Within DFT (r2SCAN), MgPo [F-43m, no. 216] is found to have an atomic volume of 36.9 Å³ per atom. Yb5Ge3 [P63/mcm, no. 193] was studied in DFT (r2SCAN), where its atomic volume equals 25.8 Å³ per atom. Experimentally, it has a volume of 24.80 Å³/atom (diffraction). RbCo2F7 [I41/amd, no. 141] was studied in DFT (r2SCAN), where its ρ_calc equals 4.05 g/cm3, its decomposition energy (negative if stable) equals 23 meV per atom and its cohesion energy equals 4.00 eV atom⁻¹. Within hybrid DFT (HSE06), MgTiN2 [R-3m] is found to have a theoretical Eg^dir of 2.55 eV.